Simulation summary

Calculations on CoPd [P-6m2] with DFT (r2SCAN) (remark: doubtful: it includes the strain energy of another functional's geometry) yield a formation energy of 0.09 eV/atom. Calculations on a Sb_S center (site 2 of 6) in Mg2Pb3SnS6 [P3m1] (substitution level 1/18) with DFT (PBE) yield a lattice constant a of 4.022 Å, a lattice constant c of 20.45 Å, a mean distance from the doped site to its 6 nearest neighbours of 3.051 Å and a change in volume per atom of 1.045 %. Calculations on a (100) slab of PdNiGe2 [Pmn21] (film thickness 5.3 Å) with DFT (r2SCAN) yield a density of states within about 0.2 eV of the Fermi level of 0.425 states/eV per atom. Calculations on a C_N center (next to 3 Ga and 3 Y) in YScGaN3 [P3m1] (biaxial ε_∥ = -3% on (0001), doping level 1/12) with DFT (PBE) yield a lattice constant a of 3.170 Å, a lattice constant c of 7.922 Å, a mean distance from the doped site to its 6 nearest neighbours of 2.265 Å and a change in volume per atom of 0.490 %. With DFT (r2SCAN), we obtain for C49 hafnium disilicide [Cmcm] (remark: doubtful: it includes the strain energy of another functional's geometry) a formation energy of -0.56 eV/atom. With DFT (PBEsol), we obtain for a neutral Si vacancy (next to 5 Si and 5 Ti) in Ti3MoSi8 [C222] (36-atom cell, from the pure elements) a formation energy of 2.60 eV. With DFT (PBEsol), we obtain for Ga3FeO6 [R3] a formation energy of -1.75 eV/atom. When AgGaTe2 (I-42d) is measured, the band gap is 1.32 eV (chalcopyrite, 298 K, direct). With DFT (LDA), we obtain for chalcopyrite silver gallium telluride a calculated smallest direct gap of 0.161 eV. Calculations on S substituting for As in Al2AsSb [P-4m2] (1 in 8) with DFT (PBEsol) yield a lattice constant a of 4.202 Å, a lattice constant c of 5.851 Å, a mean distance from the doped site to its 4 nearest neighbours of 2.481 Å and a change in volume per atom of -0.699 %. With HSE06@PBE, we obtain for a (010) slab of TaNbO5 [P21/m] (film thickness 5.7 Å) a calculated smallest direct gap of 4.586 eV. With hybrid DFT (HSE06), we obtain for a 2D slab of Sc4S3Se3 an ionization potential of 7.08 eV. Calculations on the (0001) surface of WCoAl [P3112] (6.4 Å film) with DFT (r2SCAN) yield a calculated band gap of 0.00 eV. When SrCu4As2 (R-3m) is measured, the volume is 17.08 Å³/atom (diffraction). Calculations on SrCu4As2 [R-3m] with PET-OMat-S (machine-learned potential) yield a volume of 17.2 Å³/atom. Calculations on a Se_F center (next to 3 F, 1 Lu, 3 O and 3 Y) in LuYO2F2 [R3m] (substitution level 1/8) with DFT (PBE) yield a net spin moment of the cell of 1 μB and a largest spin moment on one atom of 0.694 μB. With DFT (PBE), we obtain for a neutral Va_As center (next to 4 In) in In5GaP4As2 [P1] (24 atoms per supercell, pure elements as reference) (remark: doubtful: it includes the strain energy of another functional's geometry) a formation energy of 1.97 eV. With DFT (PBE), we obtain for a neutral Va_Se center (site 2 of 2) in Cd5S3Se2 [Cm] (30 atoms per supercell, pure elements as reference) a formation energy of 2.62 eV. With DFT (r2SCAN), we obtain for SnGeO4 [Pmmm] (remark: doubtful: it includes the strain energy of another functional's geometry) a formation energy of -1.79 eV/atom. With SevenNet-l3i5 (machine-learned potential), we obtain for an As_Te center (4-fold site) in NaAlTe2 [Amm2] (substitution level 1/18) (remark: doubtful: it includes the strain energy of another functional's geometry) a substitution energy of 0.16 eV. With PET-OMAD-S (machine-learned potential), we obtain for a (111) slab of PtCu3 [Pm-3m] (film thickness 10.8 Å) a surface energy of 1.63 J/m2. In the lab, Bi2Se3 (R-3m) shows a band gap of 0.27 eV (tetradymite, 298 K). With LDA (VWN), we obtain for rhombohedral bismuth selenide (remark: doubtful: the gap is so narrow that the bands may be crossed or inverted) a calculated smallest direct gap of 0.025 eV. Calculations on a 2D slab of Y6I5Cl with DFT (r2SCAN) (remark: doubtful: the cell and its end members may not have kept one structure) yield an energy of mixing from YCl and YI as such sheets of -1.616 meV/atom. With r²SCAN+D3(BJ), we obtain for a 2D slab of Hf3TiS8 [P2/m] (2-layer slab) a calculated smallest direct gap of 0.913 eV. With PET-MAD-S 1.6 (machine-learned potential), we obtain for Ta6B4AlSi [C2/m] a shear modulus (Hill average) of 122.9 GPa, a Young's modulus (Hill average) of 302.8 GPa and a highest zone-centre vibration of the computed cell of 709.2 cm⁻¹. Measurements on bulk NaBr (Fm-3m) find a band gap of 7.1 eV. Calculations on a (001) slab of NaCl-type sodium bromide (film thickness 9.1 Å) with HSE06@PBE yield a calculated smallest direct gap of 5.307 eV. With SevenNet-l3i5 (machine-learned potential), we obtain for a neutral Va_Ta center in TaNbN [P31m] (27 atoms per supercell, pure elements as reference) a formation energy of 3.15 eV. With DFT (PBEsol), we obtain for a neutral Nb_i center in Ta3NbO10 [Pm] (28 atoms/cell) (remark: doubtful: the moment doesn't fit the electron count, so bands are partly filled on this k-mesh) a net spin moment of the cell of 0.869 μB and a largest spin moment on one atom of 0.194 μB. Calculations on the (110) surface of HfTi3 [P4/mmm] (4.2 Å film) with DFT (PBE) yield a surface energy of 1.39 J/m2. With r²SCAN+D3(BJ), we obtain for a 2D slab of SnSTe [P3m1] (2-layer slab) a cleavage energy of 0.31 J/m2. Calculations on In2Ga3AlSb4As2 [Cm] with PET-OMat-S (machine-learned potential) yield a shear modulus (Hill average) of 26.11 GPa, a Young's modulus (Hill average) of 65.50 GPa, a highest zone-centre vibration of the computed cell of 305.4 cm⁻¹ and an energy of mixing from In2Ga3AlAs6 and In2Ga3AlSb6 in the Cm structure of 26.97 meV/atom. With DFT (PBEsol), we obtain for MgZn5Se6 [Pmm2] a calculated widest gap near the Fermi level of 1.389 eV and a calculated gap between filled and empty levels of 1.389 eV. Calculations on TiWO5 [Pmn21] with DFT (PBE) yield a volume of 13.5 Å³/atom. With PBE+D3, we obtain for AlGa3Sb4 [P-43m] a shear modulus (Hill average) of 30.61 GPa, a Young's modulus (Hill average) of 76.65 GPa, an energy of mixing from GaSb and AlSb in the F-43m structure of 3.120 meV/atom, a Poisson's ratio (Hill average) of 0.252, a Vickers hardness (empirical estimate) of 4.622 GPa and a longitudinal speed of sound in a polycrystal of 4.279 km/s.